DFT results

## cubic KPO3 [P2_13]
BEEF-vdW results
mean atomic volume: 18 Å3/atom
experiment: KPO3 (Pnma): volume 17.11 Å³/atom (diffraction)

## monoclinic Bi5Te7 [C2/m], no spin
r2SCAN+rVV10 results
mean atomic volume: 42 Å3/atom